hybrid DFT (HSE06) run on alpha-GaN finished: V/N = 11.4 Å³ per atom [experiment: volume = 11.52 Å³/atom (diffraction)]
DFT (r2SCAN) run on SrInPbH (P63mc) finished: V/N = 26.9 Å³ per atom
DFT (r2SCAN) run on Bi₂SnTe₂ (I4/mmm) finished: V/N = 33.4 Å³ per atom
r²SCAN+rVV10 run on Li2BaAg2Bi2 (R-3m) finished: V/N = 25.3 Å³ per atom
r²SCAN+rVV10 run on LiCaBi (Pnma) finished: V/N = 25.6 Å³ per atom
r²SCAN+rVV10 run on HgI₂ (Pna2₁) finished: V/N = 40.1 Å³ per atom [experiment: HgI2 (P42/nmc): volume = 39.46 Å³/atom (diffraction)]
vdW-DF-cx run on NbSb₂S₂ (P6̄m2) finished: V/N = 22.9 Å³ per atom
DFT (r2SCAN) run on Mo₃SiP₂ (P6̄m2) finished: V/N = 14.6 Å³ per atom
DFT (r2SCAN) run on LaAcI₂ (P3̄m1) finished: V/N = 35.7 Å³ per atom
optB86b-vdW run on GeTe (Imm2) finished: V/N = 27.2 Å³ per atom [experiment: GeTe (Fm-3m): volume = 27.16 Å³/atom (diffraction)]
DFT (r2SCAN) run on NaHg₂InO₄ (C2/m) finished: V/N = 15.7 Å³ per atom
rev-vdW-DF2 run on Ge₇Sb₂Se₁₀ (Cm) finished: V/N = 24.0 Å³ per atom